Simulation summary

CdCu4O6Pb in Pmm2, #25, constrained to the CaCdCu4O6 lattice
functional: PBEsol+U
density of states within about 0.4 eV of the Fermi level: 0.346 states/eV per atom

scheelite-type scandium vanadate, -2.4% uniaxial strain parallel to [110]
functional: DFT-HSE06
lattice constant c: 10.69 Å
density: 4.263 g/cm³
mean distance to the nearest neighbour: 1.791 Å
shortest distance from O to its first shell of neighbours: 1.700 Å
longest distance from O to its first shell of neighbours: 1.735 Å
mean transverse strain: 0.966 %
experiment: unstrained ScVO4 (I41/amd): density = 3600 kg/m³

kyanite (Al2O5Si), -2.4% uniaxial strain parallel to [100]
functional: DFT-r2SCAN
longest distance from O to its first shell of neighbours: 1.976 Å
mean transverse strain: 0.450 %

ReS4Se4W3 in Imm2, #44
functional: DFT (LDA)
density of states within about 0.4 eV of the Fermi level: 0.206 states/eV per atom

NbS8WZr2 in P3m1, #156, 1 GPa
functional: rVV10
density of states within about 0.4 eV of the Fermi level: 0.360 states/eV per atom

C4H6N4O3S2 in P-1, -1.5% biaxial strain in the (100) plane
functional: DFT (LDA)
theoretical smallest direct gap: 3.316 eV

A15 Nb3Pt in Pm-3n
functional: MACE-MPA-0 (machine-learned potential)
longitudinal speed of sound in a polycrystal: 5.355 km/s
transverse speed of sound in a polycrystal: 2.844 km/s
elastic Debye temperature: 364.3 K

AuLaO2 in P2/c, #13
functional: DFT-PBEsol
transverse speed of sound in a polycrystal: 1.934 km/s
elastic Debye temperature: 248.8 K

In3Rh in P42/mnm, #136, 4 GPa
functional: DFT-r2SCAN
lattice constant a: 6.964 Å
lattice constant c: 7.045 Å
density: 8.698 g/cm³
mean distance to the nearest neighbour: 2.631 Å
shortest distance from Rh to another atom: 2.629 Å
experiment: In3Rh (P42/mnm) at ambient pressure: a = 6.983, c = 7.111 Å (single crystal, single-crystal XRD)

Mg2PbBe2Te5 in R3m
functional: PET-MAD-S 1.6 (machine-learned potential)
formation energy: -0.6 eV/atom

HgInPdPt in Pmmm, #47
functional: DFT-PBEsol
density of states within about 0.2 eV of the Fermi level: 0.440 states/eV per atom
mean Fermi velocity: 6.602 10⁵ m/s

Pt5Ru2Al7 in Cmmm
functional: PET-OMat-S (machine-learned potential)
lowest optical phonon at the zone centre (negative if imaginary): 39.86 cm⁻¹

BaBiPt2Sb in P21/m, #11
functional: DFT-PBEsol
remark: doubtful
density of states within about 0.2 eV of the Fermi level: 0.553 states/eV per atom

Bi2Lu6O in Fm-3m, #225
functional: DFT-r2SCAN
formation energy: -0.8 eV/atom

Sr2Ta2O7 (strontium pyrotantalate) in Cmc21, #36, (001) in-plane biaxial strain of +1%
functional: DFT-PBEsol
mean electron effective mass: 0.71 m_e

InTa8 in I4/mmm, #139
functional: DFT-r2SCAN
density of states within about 0.2 eV of the Fermi level: 0.918 states/eV per atom

FeNaP in P4/nmm, #129, 4.5 GPa
functional: vdW-DF-cx
volume: 15 Å³/atom

Ga4Mn2Sc in I4/mmm, #139
functional: DFT-HSE06
remark: doubtful
formation energy: -0.3 eV/atom

C2MnY in Cmcm, #63, udud magnetic order
functional: DFT-PBEsol
lattice constant a: 4.270 Å
lattice constant b: 9.189 Å
lattice constant c: 4.712 Å
density: 6.030 g/cm³
mean distance to the nearest neighbour: 1.841 Å

LaO6Rh2 in P-31m, #162
functional: DFT-PBEsol
volume: 13 Å³/atom

NbAl8 in I4/mmm
functional: r2SCAN+D3(BJ)
volume: 16 Å³/atom

S7TaTeW3 in P3m1, #156, +3% uniaxial strain parallel to [11-20]
functional: rev-vdW-DF2
volume: 19 Å³/atom

Re3Ru in Imm2
functional: PET-OMat-S (machine-learned potential)
volume: 15 Å³/atom

Ta6Al7 in R-3m
functional: EAM (force field)
elastic constant C44: 31.33 GPa
Poisson's ratio (Hill average): 0.377
longitudinal speed of sound in a polycrystal: 4.287 km/s
transverse speed of sound in a polycrystal: 1.904 km/s
elastic Debye temperature: 246.3 K

As4N3O6Rb in P6/mmm, #191, constrained to the KAs4N3O6 lattice
functional: r2SCAN+D3(BJ)
mean distance to the nearest neighbour: 1.756 Å
mean distance from the Rb site to its 12 nearest neighbours: 3.075 Å

CFe3N5Ti3 in P3m1, #156
functional: DFT-r2SCAN
formation energy: -0.8 eV/atom

Ge2IrNi3Si2 in Pm, #6
functional: DFT-PBEsol
volume: 13 Å³/atom

Pb3S2Se3Sn2 in R3m, #160
functional: DFT-r2SCAN
theoretical smallest direct gap: 0.209 eV

AgAl2Cu4Ni5 in Cm, #8
functional: DFT-HSE06
density of states within about 0.4 eV of the Fermi level: 0.248 states/eV per atom

Bi2FeO6Sc in R-3, #148
functional: MACE-MPA-0 (machine-learned potential)
volume: 14 Å³/atom

Ag5Li3 in P4/mmm, -1% biaxial strain in the (110) plane
functional: DFT-r2SCAN
strain normal to the (110) plane: 1.010 %

Cd2Cs2KMg2RbSb4 in Fmm2, #42, +2.4% uniaxial strain parallel to [100]
functional: DFT-HSE06
theoretical smallest direct gap: 0.787 eV
hole mass (harmonic mean over directions): 0.393 m_e
energy relative to the unstrained cell: 2.653 meV/atom
uniaxial stress, positive in tension: 0.976 GPa